{"compound": "Pt5Se8Te2", "space_group": "P-1", "system": "sulfur dopant on a selenium site (SSe) (site 1 of 4), site fraction 1/16", "method": "r2SCAN+D3(BJ)", "substitution energy [eV]": -0.1}
{"compound": "CuCaSb", "space_group": "P63/mmc", "system": "(11-20)-oriented surface, t_film = 6.6 Å", "method": "HSE03+SOC", "electron affinity [eV]": 3.5}
{"compound": "In4S3Se3", "space_group": "Pm", "method": "r2SCAN+D3(BJ)", "mean electron mass [m_e]": 0.17}
{"compound": "Ni2GeS4", "space_group": "Fd-3m", "method": "r2SCAN meta-GGA", "lattice constant a [Å]": 9.772, "density [g/cm³]": 4.531, "mean distance to the nearest neighbour [Å]": 2.327, "mean distance from Ge to its 4 nearest neighbours [Å]": 2.328}
{"compound": "Pt2B", "space_group": "P63/mmc", "system": "Zr substituting for Pt, 1 in 16", "method": "SOGGA", "remark": "doubtful: it includes the strain energy of another functional's geometry", "substitution energy [eV]": -1.5}
{"compound": "GaAl3N4", "space_group": "I-42m", "system": "C substituting for N, 1 in 20", "measured": "Al0.75Ga0.25N (alloy, wurtzite, P63mc): band gap = 5.25 eV (film, 300 K, deep-UV photoluminescence)", "method": "r2SCAN meta-GGA", "calculated widest gap near the Fermi level [eV]": 2.546, "calculated gap between filled and empty levels [eV]": 0.768}
{"compound": "YSeF", "space_group": "P63/mmc", "system": "(11-20)-oriented surface, t_film = 9.9 Å", "method": "r2SCAN meta-GGA", "surface energy [J/m2]": 0.8}
{"compound": "MgMoSe4", "space_group": "P2/c", "method": "TM", "density of states within about 0.4 eV of the Fermi level [states/eV per atom]": 0.410}
{"compound": "Al2CuIr", "space_group": "Cmme", "system": "(110)-oriented surface, t_film = 4.3 Å", "method": "SevenNet-l3i5 (machine-learned potential)", "surface energy [J/m2]": 1.4}
{"compound": "CoIr3", "space_group": "R-3m", "system": "(11-20)-oriented surface, t_film = 5.4 Å", "method": "DFT (PBEsol)", "density of states within about 0.2 eV of the Fermi level [states/eV per atom]": 1.407, "spin polarisation near the Fermi level [%]": -1.42, "largest spin moment on one atom [μB]": 1.803}
{"compound": "Ga2Ba3", "space_group": "C2/c", "method": "DFT (PBEsol)", "remark": "without LO-TO splitting", "top optical phonon [cm-1]": 179}
{"compound": "L21 InAu2Th", "system": "(110)-oriented surface, t_film = 7.5 Å", "method": "HSE06 hybrid DFT", "remark": "doubtful: it includes the strain energy of another functional's geometry", "surface energy [J/m2]": 1.1}